At the MS-PBEl level, NiAl (nickel monoaluminide) (Pmmn, No. 59) (remark: doubtful: it includes the strain energy of another functional's geometry) shows a ΔE relative to the CsCl-type structure of 76.93 meV per atom.
In experiments on Y2GeO5 (C2/c), the volume is 14.09 Å³/atom (300 K, diffraction). According to DFT (PBEsol), Y2GeO5 (Cmc21) has an atomic volume of 13.2 Å^3/atom.
According to DFT (PBEsol), La2LiNbO6 (P21/c, No. 14) (biaxial ε∥ = +0.5%, (001) plane) has a low-frequency dielectric constant of 34.7.
According to DFT (PBEsol), CrHf4W (P4/mmm, No. 123) has an incompressibility of 131 GPa.
In experiments on MgSnO3 (phase not stated), the optical gap is 3.38 eV (film, direct allowed, spray-deposited from 1:1 Mg:Sn solution, annealed at 500 C, Tauc plot). At the HSE06 hybrid DFT level, MgSnO3 (magnesium metastannate) (Cmcm, No. 63) shows a calculated bandgap of 3.76 eV.
At the DFT (PBEsol) level, S12TeY6 (R-3, No. 148) shows a frequency of the lowest Γ-point optical mode (negative values denote imaginary frequencies) of 76.04 cm-1.
At the DFT (PBEsol) level, Li3Se4Ta (P-43m, No. 215) shows an atomic volume of 29.9 Å^3/atom.
According to MS1, BaN2Ti (P4/nmm, No. 129) has a formation enthalpy of -1.36 eV/atom.
According to PET-MAD-S 1.6 (machine-learned potential), Ga6BAs7 (R3m) has a VRH shear modulus G of 44.43 GPa, a Hill-averaged Young's modulus of 109.8 GPa, an elastic stiffness constant C11 of 131.8 GPa, an elastic stiffness constant C12 of 39.73 GPa, an elastic stiffness constant C13 of 31.97 GPa and an elastic stiffness constant C33 of 151.9 GPa.
At the PET-OMat-S+D3(BJ) (machine-learned potential) level, Cd2In2S8Zn3 (F222, No. 22) (biaxial ε∥ = -2.4%, (001) plane) shows a frequency of the lowest Γ-point optical mode (negative values denote imaginary frequencies) of 37.86 cm-1.
According to DFT-LDA, GePb4Sn3 (Cmm2, No. 35) has an electronic DOS in a window of about ±0.2 eV centered on the Fermi energy of 0.135 states/eV per atom, a VRH shear modulus G of 19.85 GPa, a Hill-averaged Young's modulus of 51.26 GPa, a νH of 0.291, a longitudinal sound velocity vl (polycrystalline) of 2.944 km s⁻¹ and an aggregate shear-wave velocity VS of 1.597 km s⁻¹.
According to r2SCAN meta-GGA, Al3Sc3Si2Zn (P-62m, No. 189) has a phonon contribution to the basal-plane electrical resistivity at 300 K of 35.25 μΩ·cm, a phonon-limited resistivity along the c axis at 300 K of 56.06 μΩ·cm, an EPC constant λ of 0.443 and a mean free path of electrons at 300 K of 4.811 nm.